Simulation summary

[PBE+D3(BJ)] monoclinic ordered SnS1.25Se0.75 in Cm, No. 8, Cm order with 46% unlike pairs: volume per atom = 23.7 A^3/atom
[r2SCAN meta-GGA] cubic ZrIr4Zn in F-43m, No. 216: electronic density of states near the Fermi level (within about 0.2 eV) = 0.732 states/eV per atom
[DFT (PBEsol)] orthorhombic ordered CoSi0.5Ge0.5 in Pmc21, No. 26, +1.6% uniaxial strain along [100], other dimensions held: theoretical band gap = 0.00 eV
[DFT (PBE)] trigonal RuCu2Co3 in P3m1, No. 156: electronic density of states near the Fermi level (within about 0.2 eV) = 0.914 states/eV per atom, spin polarisation in the vicinity of the Fermi level = -27.74 %, maximum local spin moment = 1.671 Bohr magnetons
[DFT (PBEsol)] W3AgS3 in P63/m (remark: doubtful: it includes the strain energy of another functional's geometry): ΔH_f = -0.27 eV per atom
[r2SCAN meta-GGA] monoclinic Ge3C in P2/m, No. 10, +2.4% biaxial strain in the (001) plane, other dimensions held: average distance from each atom to its closest neighbor = 2.044 Å, shortest C–neighbor distance in the first coordination shell = 1.498 Å, distance from C to its farthest first-shell neighbor = 1.498 Å
[Stillinger-Weber (force field)] orthorhombic ordered CdS0.75Se0.25 in Pmm2, No. 25, +0.8% biaxial strain in the (001) plane: energy difference ΔE with respect to the unstrained lattice = 1.126 meV per atom, ⟨σ_∥⟩ (tension positive) = 0.873 GPa
[DFT (PBEsol)] orthorhombic Pb3C2Ge in Cmc21, No. 36: ρ_calc = 9.122 g cm⁻³, average distance from each atom to its closest neighbor = 2.366 Å, a-axis lattice constant = 3.647 Å, lattice parameter b = 23.99 Å, lattice parameter c = 5.978 Å, average distance from the Pb site to its first coordination shell = 2.279 Å
[r2SCAN meta-GGA] orthorhombic Re3B in Cmcm, No. 63, at 15 GPa: distance from Re to its farthest first-shell neighbor = 2.220 Å, volume change = -3.439 %
[PBE+U] orthorhombic Eu2RhHg2Ge5 in Ibam, No. 72: a-axis lattice constant = 10.92 Å, lattice parameter b = 12.81 Å, lattice parameter c = 6.516 Å
[optB88-vdW] tetragonal Pb2TiSnO6 in I4/mmm, No. 139: volume per atom = 13.4 A^3/atom
[DFT (PBEsol)] cubic Ba2ZnTeO6 in Fm-3m, No. 225, -1% biaxial strain in the (001) plane: volume per atom = 13.4 A^3/atom
[PET-OMat-S (machine-learned potential)] CsRbSnI6 in F-43m, +1.5% biaxial strain in the (111) plane: energy difference ΔE with respect to the unstrained lattice = 0.891 meV per atom, ⟨σ_∥⟩ (tension positive) = 0.176 GPa
[r2SCAN meta-GGA] RuNiGe4 in R-3m, +1% biaxial strain in the (10-10) plane: lattice parameter c = 20.40 Å, ρ_calc = 7.717 g cm⁻³, average distance from each atom to its closest neighbor = 2.475 Å, shortest Ni–neighbor distance in the first coordination shell = 2.462 Å, distance from Ni to its farthest first-shell neighbor = 2.495 Å, out-of-plane strain ε_⊥ for the (10-10) orientation = -1.317 %
[PBE+U] trigonal Na13AgNi2O9 in P3, No. 143: maximum local spin moment = 1.780 Bohr magnetons
[rVV10] Zr2Ti3N5 in C2/m: electronic density of states near the Fermi level (within about 0.2 eV) = 0.423 states/eV per atom
[DFT (PBEsol)] Y3TaO7 in C2221, +2% uniaxial strain along [010]: hole effective mass (harmonic mean over directions) = 1.797 m_e, energy difference ΔE with respect to the unstrained lattice = 3.755 meV per atom, longitudinal stress in uniaxial tension (+) or compression (−) = 4.802 GPa
[TPSS] monoclinic ZrVMoSi6 in P2, No. 3: electronic density of states near the Fermi level (within about 0.2 eV) = 0.359 states/eV per atom
[PBE0] sulvanite-type Cu3TaSe4, +0.8% uniaxial strain along [111]: theoretical band gap = 3.25 eV [experimental value: unstrained Cu3TaSe4 (P-43m): band gap 2.43 eV (powder, optical absorption)]
[r2SCAN+rVV10] MoTiS3Te in P3m1: net spin moment = 0.12 μB per atom
[WC] tetragonal SrFeO2 in P4/mmm, No. 123, +2.4% biaxial strain in the (001) plane: net spin moment = 0.78 μB per atom
[LDA (VWN)] rhombohedral Mg2PBr in R3m, No. 160: theoretical smallest direct gap = 0.245 eV
[r2SCAN meta-GGA] spinel CdCr2S4, -1% biaxial strain in the (001) plane (remark: without LO-TO splitting): top zone-centre optical mode = 391 cm⁻¹ [experimental value: unstrained CdCr2S4 (cubic spinel, Fd-3m): highest zone-centre phonon 396 cm⁻¹ (single crystal, Raman scattering)]
[r2SCAN meta-GGA] monoclinic ordered CsAl0.5Ga0.5S2 in C2, No. 5, -2.4% biaxial strain in the (001) plane: a-axis lattice constant = 7.338 Å, lattice parameter b = 12.07 Å, lattice parameter c = 5.868 Å, ρ_calc = 3.380 g cm⁻³, average distance from each atom to its closest neighbor = 2.596 Å, shortest Al–neighbor distance in the first coordination shell = 2.256 Å
[SevenNet-0 (machine-learned potential)] NiFe2 in Fm-3m: lowest zone-centre optic mode frequency (negative when imaginary) = 185.1 cm⁻¹
[r2SCAN meta-GGA] cubic MnFeCoSn in F-43m, No. 216, on the lattice of MnFeCoGa: electronic density of states near the Fermi level (within about 0.2 eV) = 0.617 states/eV per atom, ⟨v_F⟩ = 2.031 10⁵ m/s, spin polarisation in the vicinity of the Fermi level = 68.42 %, maximum local spin moment = 2.907 Bohr magnetons
[PET-OMAD-S (machine-learned potential)] cubic Co3RhAl4 in Im-3m, No. 229, -2.25% biaxial strain in the (110) plane: volume per atom = 11.4 A^3/atom
[AM05] orthorhombic SrAl2HfO6 in Imm2, No. 44: electron effective mass m* = 1.12 m_e
[r2SCAN meta-GGA] orthorhombic ordered Ba0.5Sr0.5Hf0.5Ti0.5O3 in Pmmm, No. 47 (remark: doubtful): hole effective mass (harmonic mean over directions) = 1.342 m_e
[DFT (PBEsol)] orthorhombic TiMoN in Imma, No. 74, -0.5% uniaxial strain along [010]: a-axis lattice constant = 4.145 Å, lattice parameter b = 4.232 Å, lattice parameter c = 8.052 Å, ρ_calc = 7.423 g cm⁻³, average distance from each atom to its closest neighbor = 2.024 Å, shortest N–neighbor distance in the first coordination shell = 1.991 Å
[DFT (PBE)] rhombohedral GaAl5N6 in R3, No. 146: theoretical band gap = 3.60 eV
[DFT (PBEsol)] trigonal Fe2OS in P3m1, No. 156 (remark: not the ground state; doubtful): theoretical band gap = 0.00 eV